Calculated properties

BaSrMgZnN (Pmmm), 1 + 1 superlattice by hybrid DFT (HSE06) => average volume per atom 26.0 Å3/atom
hexagonal close-packed niobium by r²SCAN+rVV10 => average volume per atom 18.4 Å3/atom [observed: Nb (Im-3m): volume = 18.56 Å³/atom (diffraction)]
Mo₂W₂Ir₂PtAg (Pmm2), 1 + 1 superlattice by SevenNet-0 (machine-learned potential) => average volume per atom 15.6 Å3/atom
C15 ZrV2 (Fd-3m) by DFT-PBEsol => average volume per atom 15.9 Å3/atom [observed: volume = 17.15 Å³/atom (diffraction)]
SrPd₂Ga (Pmmn) by DFT (r2SCAN) => average volume per atom 21.9 Å3/atom
LiPdAu (P4̄m2), 2 + 2 superlattice by BLYP => average volume per atom 19.6 Å3/atom
Lu2SbAs (R-3m) by hybrid DFT (HSE06) => average volume per atom 25.6 Å3/atom
W₆SnPb (F4₁32), 2 + 2 superlattice by DFT-PBEsol => average volume per atom 16.7 Å3/atom